Calculated properties

r2SCAN+D4 predicts that Zn$_2$SeTe (P$\bar{4}$m2, no. 115) (remark: doubtful: it includes the strain energy of another functional's geometry) has a formation energy of -0.67 eV per atom.
HSE06 predicts that CdTi$_2$ (Fmmm, no. 69) has a volume of 18.2 Å³ per atom. Experiment gives CdTi2 (I4/mmm) a volume of 18.36 Å³/atom (diffraction).
HSE06 predicts that CdLiRbO$_2$ (C2/m, no. 12) ((001) biaxial strain, ε$_∥$ = +3%, ε$_⊥$ = 0) has a theoretical band gap of 2.51 eV.
PET-MAD-S 1.6 (machine-learned potential) gives ordered Cs0.5Rb0.5SbS0.5Te1.5 (No. 1) a volume of 42.7 Å³ per atom.
HSE06 predicts that NiAg2Sn2 (P-6m2) (on the lattice of NiCu2Sn2) (remark: without LO-TO splitting) has a highest zone-center phonon frequency of 304 cm⁻¹.
CHGNet 0.3.0 (machine-learned potential) gives C40 VSi2 (P6222) (+2.4% uniaxial strain along [11-20], other dimensions held) a lowest optical phonon at the zone centre (negative if imaginary) of 53.36 cm⁻¹.
HSE06 predicts that SnZnBa$_2$ (Fm$\bar{3}$m, no. 225) has a formation energy of -0.50 eV per atom.
LDA gives Ga$_2$ZnSiAs$_4$ (I$\bar{4}$2m, no. 121) (biaxially strained by +2% in the (100) plane) a theoretical band gap of 0.28 eV.
HSE06 predicts that CsZn4P2As (P4/mmm) has a lowest optical phonon at the zone centre (negative if imaginary) of 43.11 cm⁻¹.
PBEsol gives Ba2SrCaCu (P4/mmm) a lowest optical phonon at the zone centre (negative if imaginary) of 42.35 cm⁻¹, a resistivity from phonons at 300 K (in the basal plane) of 48.65 μΩ cm, a resistivity from phonons at 300 K (along c) of 47.59 μΩ cm, an electron-phonon coupling constant λ of 0.243 and an electrons' mean free path at 300 K of 8.068 nm.
r²SCAN gives BiSr$_3$Br$_3$ (Pm$\bar{3}$m, no. 221) a lowest optical phonon at the zone centre (negative if imaginary) of 40.57 cm⁻¹.
HISS gives Al$_3$InSb$_2$As$_2$ (Amm2, no. 38) a lowest optical phonon at the zone centre (negative if imaginary) of 47.48 cm⁻¹.
PBEsol predicts that Zn$_2$Pt$_2$Ba (I4/mmm, no. 139) (under 1 GPa) has a lowest optical phonon at the zone centre (negative if imaginary) of 60.04 cm⁻¹.
r²SCAN gives In$_3$BNP$_3$ (Cm, no. 8) a formation energy of -0.04 eV per atom.
LAK predicts that AlB$_2$N$_3$ (I$\bar{4}$m2, no. 119) (biaxially strained by +1.5% in the (110) plane) has a theoretical smallest direct gap of 4.642 eV.
r²SCAN gives Zn$_2$CdMgO$_4$ (I$\bar{4}$2m, no. 121) a formation energy of -1.80 eV per atom.